Compound	Space group	System	expt.	Theory	Remark	Result
chalcopyrite CGSe	-	-	volume = 21.76 Å³/atom (293 K, diffraction)	r2SCAN	-	V/N 21.9 Å³/atom
Cu8As(411) surface	I4/mmm	-	-	r2SCAN	-	E_surf 1.34 J/m2
CaBe15Si16As32	I-4	-	-	r²SCANh	-	E_form -0.30 eV per atom
WAs2 (tungsten diarsenide)	C2/m	(20-1)-oriented surface, sites: 1	-	RPA, on RPBE's structures	-	CO adsorption energy E_ads calculated within the random-phase approximation (RPA) -0.68 eV
La2GeH2	I4/mmm	-	-	r2SCAN	-	V/N 19.2 Å³/atom
MgAu2Ga	P63/mmc	(11-21) surface	-	r2SCAN	-	work function 4.35 eV
Li4NCl	R-3m	-	-	HSE06	-	computed energy gap 2.84 eV
Ca2GaSnN	P2_1/m	-	-	r2SCAN	-	compression modulus 54 GPa
Mn2Fe3Al4	I4/mmm	-	-	r2SCAN	-	compression modulus 120 GPa
Ho2HfPt9	P4/mmm	-	-	r2SCAN	4f moments left out	magnetization M 0.00 μB per atom
TaSn2(001) surface	Fddd	-	-	r2SCAN	-	work function 4.35 eV
LaAuGe(10-12) surface	P6_3mc	-	-	r2SCAN	-	H adsorption energy (r2SCAN) -0.752 eV; r²SCAN adsorption energy of CO -1.00 eV; r2SCAN adsorption energy of H relative to that of CO 0.25 eV
SrGaSn	P63/mmc	-	-	r2SCAN	-	mass per unit volume 5.38 g/cm³; decomposition energy ΔEd (compound minus competing phases) -15 meV/atom; cohesive energy (E_coh) 3.27 eV per atom; DOS at EF 0.17 per eV per atom
MgPd6Cu2	P4_2/mnm	-	-	r2SCAN	-	modulus of rigidity 50 GPa; elastic modulus 136 GPa
SbTe2F6	P-1	-	-	HSE06+D3	-	E_form -1.86 eV per atom
Ti7NbS24	Cm	-	-	r²SCAN+rVV10	-	E_form -1.14 eV per atom
MgZn2S3	Cmc2_1	-	-	r²SCAN+rVV10	-	modulus of rigidity 28 GPa; elastic modulus 75 GPa
Os2NbGa(111) surface	Fm-3m	-	-	r2SCAN	-	E_surf 3.24 J/m2
Mn3FeP4	Pm	-	-	r2SCAN	-	magnetization M 0.00 μB per atom
CoAlO3	P21/m	-	-	r²SCAN+U+rVV10	-	magnetization M 0.00 μB per atom
Li24Nb7AsO32	R3m	-	-	HSE06	-	magnetization M 0.00 μB per atom
Cs2TeO4 (caesium tellurate)	Pnma	-	-	r2SCAN	-	magnetization M 0.00 μB per atom
MnAl3	Cmcm	-	MnAl3 (phase not stated): formation enthalpy = -15.3 kcal/mol (298 K)	r2SCAN	-	E_form -0.12 eV per atom
epsilon-oxovanadium(V) phosphate	Cc	Zr substitutional on vanadium	-	r²SCAN, against HSE06's band edges	-	donor ionisation energy (EC − ED) 2.47 eV
BaGdCl5	C2/c	-	-	r²SCAN+rVV10	-	E_form -2.85 eV per atom
NaAcAu2	Fm-3m	-	-	r2SCAN	-	E_form -0.65 eV per atom
Rb2Zn3S4	Ibam	-	-	HSE06	-	computed smallest direct gap 3.83 eV; computed band gap with SOC 3.81 eV
MgZr3Tc2	P4/mmm	-	-	r2SCAN	-	compression modulus 101 GPa
fluorite-type radium difluoride	-	-	-	HSE06	-	computed smallest direct gap 8.08 eV; computed band gap with SOC 7.60 eV
ordoñezite (zinc antimonate)	-	-	-	the study of doping limits (r²SCAN, against HSE06's band edges)	-	n-type dopability limit below the conduction-band minimum (CBM) -1.439 eV; p-type doping limit above the VBM 1.56 eV
Ni2Si3	P6_3/mmc	-	-	r2SCAN	-	compression modulus 174 GPa
Na2ZnSiS4(112) surface	I-4	-	-	r2SCAN	-	E_surf 0.48 J/m2